DFT results

## RhTi2C (P63/mmc)
MACE-MPA-0 (machine-learned potential) results
ΔHf: -0.77 eV per atom

## GaAgCsFrCl6 (F-43m)
r2SCAN+rVV10+SOC results
average electron effective mass: 0.29 mₑ

## Co3Al2Si (P4/mmm)
r²SCAN results
unit cell dimension a: 2.795 Å
lattice parameter c: 8.476 Å
mass per unit volume: 6.493 g cm⁻³
mean nearest-neighbour (NN) spacing: 2.399 Å

## BeBaSiO4 (Cm)
HSE results
average volume per atom: 13.7 Å3/atom

## WZn3N4 (I-42m)
DFT-LDA results
ΔHf: -0.76 eV per atom

## GaNi2Ag (P4/mmm)
LAK results
near-Fermi-level density of states (DOS, window half-width ≈ 0.2 eV): 0.328 states/eV per atom

## WY6O12 (R-3), ε_[0001] = -2.4%, uniaxial
HSE results
unit cell dimension a: 9.808 Å
lattice parameter c: 9.086 Å
mass per unit volume: 5.983 g cm⁻³
mean nearest-neighbour (NN) spacing: 2.087 Å
shortest center-to-vertex distance in the W coordination polyhedron: 1.923 Å
longest center-to-vertex distance in the W coordination polyhedron: 1.923 Å
measured: unstrained WY6O12 (Fm-3m): density = 6000 kg/m³, or 6 g/cm³; unstrained WY6O12 (R-3): a = 9.751, c = 9.332 Å (diffraction)

## Bi4S3OCl4 (P3m1)
rVV10 results
mass per unit volume: 5.524 g cm⁻³
mean nearest-neighbour (NN) spacing: 2.656 Å
unit cell dimension a: 8.013 Å
lattice parameter c: 5.893 Å
average first-shell bond length around the Bi site: 2.775 Å

## RbAlTe2 (C2/c)
GGA-PBEsol results
average electron effective mass: 0.76 mₑ

## strontium stannate (Cmcm)
r²SCAN results
unit cell dimension a: 3.187 Å
b-axis lattice constant: 10.78 Å
lattice parameter c: 7.706 Å
mass per unit volume: 6.381 g cm⁻³
mean nearest-neighbour (NN) spacing: 2.169 Å
avg. distance from Sr to its 8 NNs: 2.598 Å
measured: SrSnO3 (orthorhombic, Pnma): density = 6.56 g/cm³ (powder, X-ray density)

## AgLi2PSeS3 (Cm)
SevenNet-0 (machine-learned potential) results
ΔHf: -0.65 eV per atom

## Nb6C2ON3 (Cm)
MACE-MPA-0 (machine-learned potential) results
remark: doubtful: it relaxed to a cell whose proportions differ from the given one's by over 8%
bulk modulus K: 256 GPa

## Al2CuLiSe4 (I-4)
r²SCAN results
ΔHf: -1.01 eV per atom

## Ga3Tl3SeS2Te3 (P1)
MACE-MPA-0+D3(BJ) (machine-learned potential) results
average volume per atom: 27.6 Å3/atom

## W3Fe (Cmmm)
PBEsol+SOC results
near-Fermi-level density of states (DOS, window half-width ≈ 0.2 eV): 0.647 states/eV per atom
largest atomic spin magnetic moment: 2.121 μ_B
maximum absolute local orbital moment: 0.144 μ_B

## Ca2PdPtN2 (Pmmm)
mBEEF results
average volume per atom: 17.0 Å3/atom